Simulation summary

1. rock-salt scandium nitride, (001)-plane biaxial strain: +1.6%: PET-MAD-S 1.6 (machine-learned potential) (remark: without LO-TO splitting) highest-frequency Γ mode without LO–TO splitting 388 1/cm; vs lab value: ScN (Fm-3m): highest zone-centre phonon 340.7 cm⁻¹ (film, spectroscopic ellipsometry)
2. WMo in Cmmm, No. 65, (010)-plane biaxial strain: +3%: PBE (remark: without LO-TO splitting) highest-frequency Γ mode without LO–TO splitting 221 1/cm